| Crystal | Symmetry | Case | Theory | Remark | Result | measured |
|---|---|---|---|---|---|---|
| Y3Fe3Ga8 | Immm | - | GGA-PBE | - | cell volume per atom 17.5 Å3/atom | - |
| Zr3GeO8 | I-42m | +2.4% biaxial strain in the (001) plane, other dimensions held | rigid-ion Morse (force field) | - | energy difference ΔE with respect to the unstrained lattice 24.72 meV atom⁻¹; average in-plane stress (σ_xx + σ_yy)/2 (tensile > 0) 14.05 GPa | - |
| InGa2P2As | Imm2 | +2.4% uniaxial strain along [100], other dimensions held | HSE06@PBE | - | calculated minimum direct energy gap 1.386 eV | - |
| NiCoO2 | P2/m | - | LDA | - | largest on-site spin moment 2.229 μB | - |
| Mg14AgSb | P-6m2 | -1% uniaxial strain along [0001] | r²SCAN | - | cell volume per atom 21.6 Å3/atom | - |
| Pt10In2CS | Pmmm | - | GGA-PBEsol | - | calculated energy band gap 0.00 eV | - |
| Bi | P4/nmm | at 1.5 GPa | GGA-PBEsol | doubtful | average band velocity magnitude at E_F 13.62 10⁵ m/s | - |
| Cd2MgO3 | Cmc21 | - | MACE-MPA-0 (machine-learned potential) | - | cell volume per atom 15.3 Å3/atom | - |
| Mn | Fmmm | at 5 GPa | GGA-PBE | - | largest Mn–ligand distance in the first coordination shell 2.826 Å; relative volume change -2.523 % | - |
| CoO | I-4m2 | - | SCAN | - | net spin moment 0.00 μB/atom | - |
| SnAl2SrO6 | R32 | - | MACE-MPA-0+D3(BJ) (machine-learned potential) | - | formation energy from the elements -2.66 eV per atom | - |
| H4MgCdO4 | - | 2D sheet | HSE06@PBE | - | E_vac − E_CBM 1.35 eV | - |
| BN | F-43m | - | PET-OMat-S (machine-learned potential) | - | cell volume per atom 5.9 Å3/atom | volume 5.91 Å³/atom (diffraction) |
| rock-salt VC | Fm-3m | +2% biaxial strain in the (001) plane, other dimensions held | rev-vdW-DF2 | - | calculated energy band gap 0.00 eV | unstrained VC (NaCl type, Fm-3m): band gap 0 eV (a metal, no gap) |
| hexagonal TiBaS3 | P63/mmc | +0.5% uniaxial strain along [1-100] | GGA-PBE | - | lattice constant a 6.831 Å; cell parameter along the c axis 5.842 Å; theoretical density 3.972 g/cc; nearest-neighbor distance averaged over all atoms 2.628 Å; distance from sulfur to the closest atom in its first coordination shell 2.435 Å; largest S–ligand distance in the first coordination shell 2.438 Å | unstrained TiBaS3 (BaNiO3 type, P63/mmc): a = 6.73, c = 5.829 Å (hexagonal axes, may be orthorhombic) |
| ordered In0.5Al0.5Sb | P3m1 | - | GGA-PBE | - | lattice constant a 4.530 Å; cell parameter along the c axis 7.471 Å; theoretical density 4.818 g/cc; nearest-neighbor distance averaged over all atoms 2.744 Å | - |
| Cu2AsCl | P3m1 | - | GGA-PBEsol | - | lattice constant a 3.321 Å; cell parameter along the c axis 6.934 Å; theoretical density 5.955 g/cc; nearest-neighbor distance averaged over all atoms 2.351 Å; distance from chlorine to the closest atom in its first coordination shell 2.241 Å; largest Cl–ligand distance in the first coordination shell 2.468 Å | - |
| RhLaSi3 | I4mm | - | PET-OMat-S (machine-learned potential) | - | formation energy from the elements -0.84 eV per atom | - |
| NaMoCs2F6 | Fm-3m | -2.4% biaxial strain in the (111) plane | GGA-PBE | without LO-TO splitting | top zone-centre optical mode 490 cm-1 | - |
| Fe2Mn | C2/m | -2.4% biaxial strain in the (010) plane | MEAM (force field) | - | energy difference ΔE with respect to the unstrained lattice 6.050 meV atom⁻¹; average in-plane stress (σ_xx + σ_yy)/2 (tensile > 0) -3.624 GPa | - |
| Fe2TiO5 | Cmc21 | +3% uniaxial strain along [100], other dimensions held | GGA-PBE | - | calculated energy band gap 0.46 eV | unstrained Fe2TiO5 (alloy, Cmcm): band gap 1.81 eV (diffuse reflectance) |
| InSb3SeTe5 | Cm | - | rSCAN | doubtful: it includes the strain energy of another functional's geometry | formation energy from the elements -0.14 eV per atom | - |
| Sn3HfSe8 | Cmmm | at 1 GPa | PET-OMAD-S (machine-learned potential) | - | cell volume per atom 24.6 Å3/atom | - |
| rhombohedral Sb | R-3m | +1.5% uniaxial strain along [11-20] | PET-MAD-S 1.6 (machine-learned potential) | without LO-TO splitting | top zone-centre optical mode 159 cm-1 | unstrained Sb (A7 (Sb-I), R-3m): highest zone-centre phonon 149.8 cm⁻¹ (300 K, Raman spectroscopy) |
| ScAs | F-43m | - | GW (G0W0 from PBE) | - | calculated energy band gap 2.36 eV | ScAs (Fm-3m): band gap 0 eV (metallic, no gap) |
| SnZn2GeO6 | R3 | +2% biaxial strain in the (0001) plane | rigid-ion Morse (force field) | - | cell volume per atom 10.5 Å3/atom | - |
| gahnite (Al2ZnO4) | - | -3% biaxial strain in the (001) plane | GLLB-SC | - | m_h* (harmonic average over directions) 1.302 m₀ | - |
| Mo2SSe3 | - | sheet, -3% uniaxial strain along a shortest lattice vector | vdW-DF-cx | doubtful | ionization potential (IP) 5.35 eV | - |
| In3GaTe4 | I422 | - | GGA-PBEsol | without LO-TO splitting | top zone-centre optical mode 183 cm-1 | - |
| B20 MnGe | - | - | r²SCAN | doubtful: it includes the strain energy of another functional's geometry | formation energy from the elements -0.05 eV per atom | - |
| ordered GaTe0.75Se0.25 | P3m1 | +2.25% biaxial strain in the (0001) plane | PBE+D3(BJ) | - | cell volume per atom 29.5 Å3/atom | - |
| wurtzite CdO | - | - | GGA-PBEsol | without LO-TO splitting | top zone-centre optical mode 436 cm-1 | CdO (rocksalt, Fm-3m): highest zone-centre phonon 262 cm⁻¹ (infrared measurements) |